Computed values

Ca2RuPtSn4 (Amm2) by r2SCAN -> CIE 1976 lightness 75, color coordinate a* -2, b* (CIELAB color) -3, CIELAB chroma C* 4
La3N6NpY2 (C2/m) by r2SCAN -> Bader partial charge averaged over La sites 1.69 e, Bader partial charge averaged over Y sites 1.95 e, Bader partial charge averaged over Np sites 2.06 e, Bader partial charge averaged over N sites -1.84 e
HfInMgZr (P4/nmm) by r2SCAN -> zz component of the Mg electric-field-gradient tensor in its principal axis system -0.09 ×10²¹ V/m², Mg-site field-gradient asymmetry parameter 0.00, magnitude of the Mg quadrupole coupling constant 0.419 MHz, Mg NQR frequency ν_NQR (highest line) 0.126 MHz, zz component of the Hf electric-field-gradient tensor in its principal axis system 4.59 ×10²¹ V/m², Hf-site field-gradient asymmetry parameter 0.00
Sc5ZrAu6 (Immm) by r2SCAN -> shortest Sc–Au distance 2.82 angstrom, shortest Zr–Au distance 3.04 angstrom
orthorhombic LaTiO3 (Pnma) by HSE06 -> size of the largest magnetic moment inside any titanium atomic sphere 0.65 μ_B; vs lab value: ordered moment = 0.57 μB (for Ti, at a low temperature, by neutron diffraction, on a powder)
ziesite (copper(II) pyrovanadate) by r2SCAN -> bulk elastic modulus 80 GPa; vs lab value: bulk modulus = 53.9 GPa (single crystal, single-crystal X-ray diffraction in helium)
AlPdTi2 (Cmmm) by r2SCAN -> worst-axis resistivity scaling figure of merit ρ0 × λ 22.0 ×10⁻¹⁶ Ω m²
Br2Cl4K2Pa (I4/mmm) by r2SCAN+rVV10 -> energy above hull (E_hull) 39 meV per atom, atomization energy per atom 4.03 eV/atom, density 3.56 g/cm³, formation energy with SOC -2.143 eV/atom
CoGa5Ir6 (Immm) by r2SCAN -> net magnetization 0.18 T, spin polarization at the Fermi level 15 %
B5GeNi12 (Immm) by r2SCAN -> Bader partial charge averaged over Ni sites 0.08 e, Bader partial charge averaged over Ge sites 0.01 e, Bader partial charge averaged over B sites -0.19 e
CaO12Sn4Zn3 (Im-3) by r2SCAN -> energy above hull (E_hull) 73 meV per atom, atomization energy per atom 4.56 eV/atom, density 6.52 g/cm³, formation energy with SOC -1.879 eV/atom
F2O7RaSi2Y2 (P-1) by r2SCAN -> mean atomic volume 13.7 Å^3/atom
L12 Al3Lu (Pm-3m) by r2SCAN -> reflectance at 450 nm 61 %, reflectance at 550 nm 62 %, reflectance at 633 nm 60 %, reflectance at 650 nm 60 %
Bi3La2Rh4Sb (P-4m2) by r2SCAN -> Bader partial charge averaged over La sites 1.58 e, Bader partial charge averaged over Rh sites -0.79 e, Bader partial charge averaged over Bi sites 0.00 e, Bader partial charge averaged over Sb sites -0.01 e
Mn9Te8 (P1) by r2SCAN+rVV10 -> effective mass of electrons at an angle of 3° to the crystallographic c axis 0.47 m_0, electron effective mass along a direction 20° from [1−10] 4.1 m_0, me* (23° from a*) 4.6 m_0
Cu2MoPt9 (P4/mmm) by r2SCAN -> imaginary dielectric function ε2 (interband only) at 3 eV 16, imaginary dielectric function ε2 (interband only) at 5 eV 5.6
HfPdSi (P-62m) by r2SCAN -> DOS at EF 0.36 per eV per atom
NiSb2O6 (P42/mnm) by HSE06 -> theoretical VBM–CBM gap 2.85 eV; vs lab value: NiSb2O6 (tetragonal trirutile, P42/mnm): band gap = 3.2 eV (powder, nanostructure, UV-vis absorption)
AgMoTeO6 (P-31c) by r2SCAN -> mean local plus induced spin moment per Mo atom 0.79 μ_B
F3FrPb (R3c) by r2SCAN -> theoretical minimum direct band gap 3.82 eV, bandgap calculated with spin–orbit coupling (SOC) 2.78 eV, theoretical minimum vertical band gap in the presence of SOC 2.80 eV
Al4CaIr2Rh (R-3m) by r2SCAN (remark: metallic, and in good metals electrons carry most of the heat) -> Pugh's ratio B/G 1.51, longitudinal elastic wave velocity (vl) 5.00 km/s, transverse sound velocity 2.96 km/s, vm 3.28 km/s, Debye characteristic temperature 382 K, minimal lattice thermal conductivity (k_min) 0.93 W m⁻¹ K⁻¹
CsO4SeTl (I-4) by r2SCAN with spin–orbit coupling -> band gap Eg including spin-orbit coupling (r2SCAN) 4.14 eV
IrSn2Y3 (Pnma) by r2SCAN -> mean atomic volume 26.2 Å^3/atom
AgO8S2V (R-3) by r2SCAN+U -> mean Bader basin volume V_Bader of Ag 19.7 Å3, mean Bader basin volume V_Bader of V 7.9 Å3, mean Bader basin volume V_Bader of S 3.4 Å3, mean Bader basin volume V_Bader of O 13.4 Å3